## ordered Hf₀.₅Zr₀.₅Si (P2₁/c), +1.5% uniaxial strain along [001]
GGA-PBEsol results
maximum first-shell bond length around hafnium: 2.887 Å
average strain perpendicular to the loading direction: -0.393 %

## ordered Sn₀.₂Si₀.₈C (I4̄m2), +1.5% biaxial strain in the (100) plane, other dimensions held
GGA-PBE results
remark: doubtful
hole effective mass (harmonic mean over directions): 0.530 m₀

## Mo₃Ru₃P₂ (Pm)
r²SCAN results
mean density of states in a window of roughly ±0.2 eV centred on EF: 0.660 states/eV per atom

## AlGaNP (Pm)
GGA-PBE results
remark: without LO-TO splitting
top zone-centre optical mode: 656 1/cm

## Hf₂Zr₂CN₂ (R3m), +1.5% biaxial strain in the (0001) plane, other dimensions held
GGA-PBE results
mean density of states in a window of roughly ±0.2 eV centred on EF: 0.470 states/eV per atom
strain energy per atom: 8.881 meV/atom
average in-plane stress (tensile positive): 6.526 GPa

## barium hafnium sulfide (P4mm)
WC results
hole effective mass (harmonic mean over directions): 0.547 m₀

## YLuTa2O8 (P2), +2.4% biaxial strain in the (010) plane
GGA-PBEsol results
calculated direct band gap: 4.271 eV

## SrPbZr₂O₆ (I4̄2m), +3% biaxial strain in the (001) plane
GGA-PBEsol results
cell volume per atom: 14 Å^3/atom

## ordered In₀.₈Al₀.₂N (C2/m), +1% biaxial strain in the (001) plane
PBE+D3 results
electron band mass: 0.10 m₀

## LaPd5 (P6/mmm)
GGA-PBEsol results
elastic tensor component C33: 243.7 GPa
elastic tensor component C44: 54.55 GPa
Poisson's ratio from the Hill-averaged bulk and shear moduli: 0.339
longitudinal sound velocity vl (polycrystalline): 4.633 km s⁻¹
transverse elastic wave velocity in the polycrystal: 2.287 km s⁻¹
Debye temperature from elastic constants: 292.0 K

## AuCuPdSn (P3m1)
GGA-PBE results
cell volume per atom: 20 Å^3/atom

## Ti2V2Si3Ge (Pmmm)
GGA-PBEsol results
cell volume per atom: 14 Å^3/atom

## WHfS₄, sheet, on the lattice of WMoS4
r²SCAN results
vacuum work function: 6.0 eV

## ordered Ga₀.₇₅Al₀.₂₅N (R3m)
r²SCAN results
hole effective mass (harmonic mean over directions): 0.488 m₀

## InGaO₃ (C2/m), at 4 GPa
mBJ results
remark: doubtful
hole effective mass (harmonic mean over directions): 2.671 m₀

## Ti₂NbVN₄ (C2/m), +1.6% biaxial strain in the (100) plane
GGA-PBE results
mean density of states in a window of roughly ±0.2 eV centred on EF: 0.478 states/eV per atom

## ZrWC₂ (P6̄m2), -2% biaxial strain in the (0001) plane
GGA-PBEsol results
mean density of states in a window of roughly ±0.2 eV centred on EF: 0.625 states/eV per atom
mean Fermi speed: 3.323 10⁵ m/s
strain energy per atom: 18.27 meV/atom
average in-plane stress (tensile positive): -13.12 GPa

## silicon carbide (P3m1)
GGA-PBE results
cell volume per atom: 10 Å^3/atom
experiment: SiC (R3m): volume 10.33 Å³/atom (diffraction)

## AuLi3Se2 (Cmme)
GGA-PBEsol results
remark: doubtful
hole effective mass (harmonic mean over directions): 1.756 m₀

## LiAlH4 (I41/a), +2% uniaxial strain along [001]
PET-OMAD-S+D3(BJ) (machine-learned potential) results
cell volume per atom: 8 Å^3/atom
experiment: unstrained LiAlH4 (P21/c): volume 11.47 Å³/atom (diffraction)

## ordered W₀.₂₅Mo₀.₇₅N (P3̄m1), -2.25% uniaxial strain along [0001]
PET-MAD-S 1.6 (machine-learned potential) results
strain energy per atom: 7.721 meV/atom
σ (uniaxial, tension positive): -10.92 GPa

## Sr2ZrRuO6 (C2/m), +1.5% uniaxial strain along [100]
GGA-PBEsol results
cell volume per atom: 13 Å^3/atom

## TiTaNbC₃ (I4mm)
SevenNet-l3i5 (machine-learned potential) results
cell volume per atom: 11 Å^3/atom

## Rb₂CaH₄ (I4/mmm)
GGA-PBEsol results
frequency of the lowest Γ-point optical mode (negative values denote imaginary frequencies): 58.67 1/cm